crystal	symmetry	system	theory	remark	result	experimental value
N1 Ta1	No. 194	-	r2SCAN	-	volume 11 Å³ per atom	volume = 9.89 Å³/atom (diffraction)
Hg1 S2 Sn1	No. 166	-	r2SCAN	-	lowest optical phonon at the zone centre (negative if imaginary) -63.07 cm⁻¹	-
Rb2ZrF4Cl2	C2/m	on the lattice of Rb2TiF4Cl2	PBEsol	-	static dielectric constant 7	-
Ag1 In1 Mn1 Se3	No. 1	-	r2SCAN	-	formation energy -0.7 eV per atom	-
Ag1 Au3	No. 187	-	PBEsol	-	resistivity from phonons at 300 K (in the basal plane) 2.715 μΩ cm; resistivity from phonons at 300 K (along c) 4.003 μΩ cm; electron-phonon coupling constant λ 0.199; electrons' mean free path at 300 K 29.98 nm	-
2H-VSe2	No. 194	-	rVV10	-	largest spin moment on one atom 0.938 μB	-
Hf1 S2 Sn1 Te2	No. 156	uniaxial strain ε = +3% along [11-20]	SCAN	-	density of states within about 0.2 eV of the Fermi level 0.176 states/eV per atom	-
Ag1 Au2 Cu1 In1	No. 156	-	HSE06	-	theoretical band gap 0.0 eV	-
Mg1 Ru2 Ta1	No. 123	-	HSE06	without LO-TO splitting	highest zone-center phonon frequency 326 cm⁻¹	-
NaBr3	P-1	-	PBEsol	doubtful: it relaxed to a cell whose proportions differ from the given one's by over 8%	transverse speed of sound in a polycrystal 1.186 km/s; elastic Debye temperature 122.4 K	-
Cd3 S1 Se1 Te1	No. 20	-	HSE06	-	theoretical band gap 1.4 eV	-
As1 Ga2 S3 Sc1	No. 8	-	SevenNet-0 (machine-learned potential)	-	formation energy -0.8 eV per atom	-
F1 O4 Sc2 Tl1	No. 12	-	PBEsol	-	density 6.918 g/cm³; mean distance to the nearest neighbour 2.193 Å; lattice constant a 10.34 Å; lattice constant b 3.127 Å; lattice constant c 5.992 Å; β of the conventional cell 110.8 °	-
Mg3In2O6	R3m	-	HSE06	-	theoretical band gap 2.9 eV	-
As1 La1 Rh1	No. 109	-1.5% isotropic strain within the (001) plane	PBEsol+DMFT	-	largest lasting moment of a d shell in the paramagnet 0.064 μB; largest instantaneous moment of a d shell 1.176 μB; mass enhancement of the quasiparticles 1.071	-
Ca1 O6 V2	No. 12	uniaxial strain ε = -1% along [001]	TPSSh	-	theoretical band gap 3.9 eV	-
MoAuAl	I4mm	-	PBEsol+DMFT	-	largest lasting moment of a d shell in the paramagnet 0.129 μB; largest instantaneous moment of a d shell 1.764 μB; mass enhancement of the quasiparticles 1.116	-
ordered SiS1.5Se0.5	No. 1	-	rVV10	doubtful: it relaxed to a cell whose proportions differ from the given one's by over 8%	volume 25 Å³ per atom	-
GaS	R-3m	-1% uniaxial strain along [11-20]	LDA	-	volume 20 Å³ per atom	unstrained GaS (P63/mmc): volume = 21.57 Å³/atom (diffraction)
Br1 Cl1 Cu1 Li4 N1	No. 44	-1% isotropic strain within the (010) plane	r2SCAN	-	energy relative to the unstrained cell 1.217 meV/atom; mean in-plane stress, positive in tension -1.214 GPa	-
Ir1 Ru3 Sc6 Tl2	No. 107	-	r2SCAN	-	density 8.764 g/cm³; mean distance to the nearest neighbour 2.811 Å; lattice constant a 4.615 Å; lattice constant c 20.89 Å; mean distance from Ru to its 8 nearest neighbours 2.776 Å; mean distance from Ir to its 8 nearest neighbours 2.788 Å	-
Be1 Te1	No. 216	+1.5% shear deformation between [110] and [001]	revPBE0	-	theoretical band gap 3.4 eV	unstrained Be1 Te1 (F-43m): band gap = 2.8 eV
Ba4 Mg1 Te5	No. 166	-	PET-OMat-S (machine-learned potential)	-	bulk modulus 30 GPa	-
ordered Ga0.5Al0.5As	No. 156	+1.5% isotropic strain within the (0001) plane	HSE06	-	theoretical band gap 1.4 eV	-